{"formula": "cadmium tin gallium oxide CdSnGa4O8", "sg": "#216", "xc": "GFN1-xTB (tight binding)", "V/N [Å³/atom]": 12.2}
{"formula": "scandium orthotantalate (ScTaO4)", "sg": "#36", "case": "5 GPa", "xc": "MACE-MPA-0 (machine-learned potential)", "V/N [Å³/atom]": 12.5}
{"formula": "WGeO4", "sg": "#52", "case": "-0.5% (010) biaxial strain", "xc": "r2SCAN", "V/N [Å³/atom]": 13.1}
{"formula": "NiAs2O6", "sg": "#162", "xc": "MACE-MPA-0 (machine-learned potential)", "V/N [Å³/atom]": 10.3}
{"formula": "platinum nickel tin silicide PtNi3SnSi", "sg": "#156", "xc": "PBEsol", "V/N [Å³/atom]": 13.4}
{"formula": "MnCoNiAl intermetallic", "sg": "#99", "xc": "SevenNet-l3i5 (machine-learned potential)", "V/N [Å³/atom]": 11.7}
{"formula": "A-type yttrium sesquioxide", "measured": "Y2O3 (Ia-3): volume 14.87 Å³/atom (diffraction)", "xc": "PBE", "V/N [Å³/atom]": 13.7}
{"formula": "trisodium phosphide (Na3P)", "sg": "#225", "measured": "Na3P (P63/mmc): volume 23.32 Å³/atom (165 K, diffraction)", "xc": "PBE", "V/N [Å³/atom]": 21.4}
{"formula": "Si7Ge3Sn4", "sg": "#160", "case": "1.5 GPa", "xc": "PBEsol", "V/N [Å³/atom]": 23.8}
{"formula": "GaAlNP", "sg": "#25", "case": "-2% (001) biaxial strain", "xc": "PBE", "V/N [Å³/atom]": 15.4}
{"formula": "lithium actinium mercury germanide LiAc4HgGe2", "sg": "#166", "case": "uniaxial strain ∥ [0001]: +1%", "xc": "PET-MAD-S 1.6 (machine-learned potential)", "V/N [Å³/atom]": 30.6}
{"formula": "ordered Ga0.5Al0.5P", "sg": "#115", "xc": "GFN1-xTB (tight binding)", "V/N [Å³/atom]": 21.9}